DFT results

According to PBE+D3(BJ), Bi2TeSe (P3m1) (+2% biaxial strain in the (0001) plane) (remark: doubtful: the gap is so narrow that the bands may be crossed or inverted) has a calculated energy band gap of 0.09 eV.
At the GW (G₀W₀@PBE) level, GeSi5 (P31m) shows a calculated energy band gap of 0.88 eV.
At the PBE level, tetragonal ordered Zr₀.₂Hf₀.₈N (I4/mmm) shows a heat of formation of -1.74 eV/atom.
According to PBE, ScInO3 (R32) (-1.5% biaxial strain in the (0001) plane) has an a of 5.369 Å, a unit-cell parameter c of 14.84 Å, a calculated density of 5.587 g cm⁻³, a mean nearest-neighbour (NN) spacing of 2.098 Å, a shortest center-to-vertex distance in the O coordination polyhedron of 2.072 Å and a distance from O to its farthest first-shell neighbor of 2.282 Å.
At the PBE level, GeSi3O8 (P3) (+2% biaxial strain in the (10-10) plane) shows an average volume per atom of 17.3 Å³ per atom.
At the HSE06 level, cubic BAl₃N₄ (P4̄3m) shows a calculated minimum direct band gap of 4.634 eV.
According to PET-MAD-S 1.6 (machine-learned potential), cubic TiO₂ (Fm3̄m) (lattice fixed to that of HfO₂) has a lowest zone-centre optic mode frequency (negative when imaginary) of -249.3 cm⁻¹.
According to MEAM (force field), tetragonal Fe₂CoNi (P4/mmm) ((001) plane strained biaxially by -0.5%) has an average volume per atom of 11.5 Å³ per atom.
According to PBE, tetragonal Ba₃Zr₂SnO₉ (P4/mmm) (remark: doubtful: it includes the strain energy of another functional's geometry) has a heat of formation of -2.87 eV/atom.
According to LDA, trigonal ordered Ga₀.₆₂₅Al₀.₃₇₅Te (P3m1) (remark: doubtful: the gap is so narrow that the bands may be inverted) has an electron effective mass of 0.29 mₑ.
According to LDA+SOC, tetragonal HfNbCN (P4/mmm) (lattice fixed to that of TiNbCN) has a density of states N(E) averaged over approximately E_F ± 0.2 eV of 0.302 states/eV per atom and a Fermi velocity averaged over the Fermi surface of 8.929 10⁵ m/s.
In the lab, unstrained WO3 (P4/nmm) shows a volume of 13.83 Å³/atom (diffraction). At the PBEsol level, tetragonal WO₃ (P4/nmm) ((100) plane strained biaxially by -1%) shows an average volume per atom of 13.8 Å³ per atom.
According to LDA, hexagonal MnRh₃B₂C₂ (P6̄m2) ([0001] axis strained uniaxially by +1.2%) has a density of states N(E) averaged over approximately E_F ± 0.2 eV of 0.291 states/eV per atom, a total energy per atom referenced to zero strain of 0.386 meV atom⁻¹ and a uniaxial stress (tension positive) of 1.296 GPa.
According to r2SCAN, an atomically thin sheet of GeSb₂S₂Te₂ (biaxial in-plane strain ε = +0.8%) (remark: doubtful) has an E_vac − E_VBM of 6.46 eV.
According to GW (G₀W₀@PBE), GaAl2P2As (Imm2) has a calculated energy band gap of 2.09 eV.
At the PBEsol level, monoclinic SiCO₄ (P2) ((010) plane strained biaxially by -2.4%) (remark: doubtful) shows a hole conductivity effective mass (directional harmonic mean) of 4.394 mₑ.
At the LAK level, tetragonal ordered KTa₀.₅Nb₀.₅O₃ (P4/mmm) (remark: doubtful: it includes the strain energy of another functional's geometry) shows a heat of formation of -2.88 eV/atom.
According to PW91, orthorhombic ordered Ga₀.₇₅Al₀.₂₅P₀.₇₅As₀.₂₅ (Amm2) has a calculated energy band gap of 1.31 eV.
According to PBE+D3(BJ), trigonal ordered Sb₂Se₀.₇₅S₀.₂₅ (P3m1) (lattice fixed to that of Bi₈Se₃S) has a mean nearest-neighbour (NN) spacing of 2.901 Å and an average Sb-site bond length (first coordination sphere) of 3.052 Å.
Experiment gives unstrained Hf3N4 (I-43d) a band gap of 2.05 eV (soft X-ray absorption and emission spectroscopy). At the HSE06@PBE level, cubic Hf₃N₄ ((111) plane strained biaxially by +2%) shows a calculated minimum direct band gap of 2.077 eV.
At the r²SCAN+D3(BJ) level, triclinic Se₅S (P1) ([001] axis strained uniaxially by +2%) shows a lattice constant b of 6.493 Å, a unit-cell parameter c of 6.695 Å, a calculated density of 4.383 g cm⁻³, a mean nearest-neighbour (NN) spacing of 2.304 Å, a shortest center-to-vertex distance in the S coordination polyhedron of 2.230 Å and a distance from S to its farthest first-shell neighbor of 2.234 Å.
At the PBE level, rhombohedral Hf₂CSi (R3̄m) ((0001) plane strained biaxially by +2%) shows a (0001) out-of-plane strain of -1.915 %.
According to r2SCAN, tetragonal ordered Sn₀.₅Ge₀.₅Pb₃ (P4̄2m) has an average volume per atom of 38.5 Å³ per atom.
According to rev-vdW-DF2, WMoSe2Te2 (P3m1) has an a of 3.418 Å, a unit-cell parameter c of 13.59 Å, a calculated density of 8.369 g cm⁻³, a mean nearest-neighbour (NN) spacing of 2.613 Å, a shortest center-to-vertex distance in the W coordination polyhedron of 2.562 Å and a distance from W to its farthest first-shell neighbor of 2.726 Å.